Q: What does PET-OMat-S (machine-learned potential) give for the (1 1 0) facet of Pt3Pd2 [I4/mmm] (slab thickness = 7.8 Å)?
A: The surface energy γ is 1.77 J/m2.

Q: What does HSE06 hybrid DFT give for a substitutional arsenic impurity at the tin site in stannite Cu2HgSnS4 (sublattice concentration 1/4)?
A: The calculated widest band gap in the vicinity of the Fermi level is 0.391 eV.
In the lab, undoped Cu2HgSnS4 (I-42m) shows a band gap of 0.9 eV (powder, diffuse reflectance).

Task: estimate the DFT-LDA result for an atomically thin sheet of YSiTe3.
Answer: IP 5.91 eV

Q: What does vdW-DF3-opt1 give for a substitutional lead impurity at the indium site in InAl3PAs3 [Pmm2] (sublattice concentration 1/4) (remark: doubtful: it includes the strain energy of another functional's geometry)?
A: The substitutional energy is 1.44 eV.

Q: What does GGA-PBEsol give for the (1 0 0) facet of Ti3Ru4Al [I4/mmm] (slab thickness = 6.4 Å)?
A: The DOS within ~0.2 eV of EF is 0.793 states/eV per atom.

Q: What does SevenNet-0 (machine-learned potential) give for Mn5Rh [P-62m]?
A: The B0 is 309 GPa.

Q: What does HSEsol give for the (1 0 0) facet of ordered In0.4Al0.6P [C2] (slab thickness = 17.8 Å)?
A: The calculated minimum vertical band gap is 1.854 eV.

Task: estimate the WC result for TiCuNiAl [F-43m].
Answer: reflectance (589 nm) 47.03 %, n at 589 nm 3.239, optical extinction coefficient at a wavelength of 589 nm 2.548, n at 193 nm 1.488 and optical extinction coefficient at a wavelength of 193 nm 2.199

Task: estimate the HSEsol result for a neutral missing nickel atom (next to 3 As and 2 O) in NiAsO2 [P1] (supercell of 32 atoms) (remark: not the ground state).
Answer: calculated widest band gap in the vicinity of the Fermi level 0.718 eV, calculated highest occupied to lowest unoccupied eigenvalue gap 0.718 eV, net spin magnetic moment per cell 8 μ_B and max. atomic spin moment ms 1.688 μ_B

Task: estimate the r²SCAN+rVV10 result for TiNbCo8Cu2 [Cm] (remark: doubtful).
Answer: DOS within ~0.4 eV of EF 0.961 states/eV per atom, degree of spin polarisation around EF -44.87 % and max. atomic spin moment ms 1.949 μ_B

Q: What does GGA-PBEsol give for the (010) surface of La2Mn2CGe2 [C2/m] (10.2 Å film) (remark: doubtful)?
A: The workfunction is 3.61 eV.

Task: estimate the PBE0 result for CuAuB2S4 [P1] (remark: doubtful: it includes the strain energy of another functional's geometry).
Answer: mixing enthalpy with respect to P21 CuBS2 and P21 AuBS2 3.821 meV per atom

Task: estimate the SevenNet-0 (machine-learned potential) result for Ba2MgF6 [I4/mmm].
Answer: elastic stiffness c44 30.65 GPa, Poisson's ratio (Voigt–Reuss–Hill average) 0.273, longitudinal sound velocity vl (polycrystalline) 4.408 km s⁻¹, polycrystalline transverse sound velocity 2.463 km s⁻¹ and Debye temperature ΘD from the average sound velocity 327.3 K

Task: estimate the HSE06 hybrid DFT result for Rb substituting for Ba in BaPtZn [P63/mmc] (1 in 8) (remark: doubtful).
Answer: DOS within ~0.4 eV of EF 0.280 states/eV per atom

Task: estimate the r2SCAN meta-GGA result for a substitutional rhenium impurity at the manganese site in a sheet of MgMn2O8 (sublattice concentration 1/6) (remark: doubtful).
Answer: IP 8.84 eV

Task: estimate the GGA-PBEsol result for the (0 1 0) facet of Au2Ag12In5 [C2/m] (slab thickness = 7.7 Å).
Answer: mean nearest-neighbour distance 2.773 Å, separation of the film's two opposite outermost atomic planes 6.696 Å and separation of the closest pair of atoms 2.739 Å

Q: What does DFT-LDA give for Ni substituting for Co in Ca3ScCoO6 [R-3c] (1 in 4)?
A: The net spin magnetic moment per cell is 1 μ_B and the max. atomic spin moment ms is 0.696 μ_B.

Q: What does GGA-PBEsol give for a substitutional sulfur impurity at the oxygen site (4-fold site) in NaBa2Ta3O9 [P-3m1] (sublattice concentration 1/18)?
A: The DOS within ~0.4 eV of EF is 0.205 states/eV per atom.

Q: What does GGA-PBEsol give for the (010) surface of La6SbTe3S2 [C2/m] (13.0 Å film)?
A: The surface energy γ is 0.93 J/m2.

Task: estimate the vdW-DF-cx result for MgZrIrAl [F-43m] (remark: doubtful: it includes the strain energy of another functional's geometry).
Answer: enthalpy of formation -0.65 eV/atom

Task: estimate the GGA-PBEsol result for HfTiMoCu [P4mm].
Answer: elastic stiffness c13 108.0 GPa, elastic stiffness c33 207.8 GPa, elastic stiffness c44 50.17 GPa, Poisson's ratio (Voigt–Reuss–Hill average) 0.346, longitudinal sound velocity vl (polycrystalline) 4.694 km s⁻¹ and polycrystalline transverse sound velocity 2.276 km s⁻¹

Task: estimate the rVV10 result for HfSeTe [Cm].
Answer: average volume per atom 28.9 Å3/atom

Task: estimate the GGA-PBEsol result for Cd substituting for Cu in BaCuBi [P-6m2] (1 in 8).
Answer: substitutional energy 0.04 eV

Q: What does HSE06 hybrid DFT give for neutral antisite silver on the lanthanum sublattice in La2Ni3AgSi4 [P-4m2] (vs. pure elements, 30 atoms/cell) (remark: doubtful: it includes the strain energy of another functional's geometry)?
A: The formation energy is 4.30 eV.